Within r2SCAN, CsCdSbCl6 [P312] is found to have a V/N of 36 Å^3/atom.

TaCu3 [P4/mmm, tetragonal] was studied in LDA, where its V/N equals 13 Å^3/atom.

TiMo2Ga9 [Fmmm, orthorhombic] was studied in PBEsol, where its V/N equals 15 Å^3/atom.

Within PBEsol, ScY2AlN4 [P2/m, monoclinic] is found to have a V/N of 12 Å^3/atom.

Within LDA, InSn [P4/mmm, tetragonal] ([100] axis strained uniaxially by -2%) (remark: doubtful: the k-mesh, or the interpolation on it, may be too coarse) is found to have a V/N of 25 Å^3/atom.

TiCoCuGa [F-43m, cubic] (under 4 GPa pressure) was studied in HSE06, where its V/N equals 12 Å^3/atom.

ScZr3 [P-6m2, hexagonal] was studied in mBEEF, where its V/N equals 24 Å^3/atom.

Within r²SCAN+D3(BJ), CdMg3SeTe3 [R3m, rhombohedral] (under 2 GPa pressure) is found to have a V/N of 30 Å^3/atom.

Bi2OS2 [Ibam] was studied in r2SCAN, where its V/N equals 22 Å^3/atom.

PbO2 [Pnnm, orthorhombic] (under 4.5 GPa pressure) was studied in PBEsol, where its V/N equals 14 Å^3/atom. In the lab, PbO2 (P42/mnm) at ambient pressure shows a volume of 13.88 Å³/atom (diffraction).

MgCu2Al3 [P4/mmm, tetragonal] was studied in LDA, where its V/N equals 14 Å^3/atom.

Within r2SCAN, K3Cu3P2 [R-3m, rhombohedral] (under 2 GPa pressure) is found to have a V/N of 22 Å^3/atom. Experiment gives K3Cu3P2 (R-3m) at ambient pressure a volume of 23.53 Å³/atom (diffraction).

Within PBEsol, HfPt2B2 [I4/mmm, tetragonal] is found to have a V/N of 12 Å^3/atom.

ZrZnGa2 [P4/mmm] was studied in HSE06, where its V/N equals 17 Å^3/atom.

Within PBEsol, Hf2VNbN4 [P3m1, trigonal] is found to have a V/N of 10 Å^3/atom.

Ta2Li [P21/m, monoclinic] was studied in r²SCAN+SOC, where its V/N equals 18 Å^3/atom.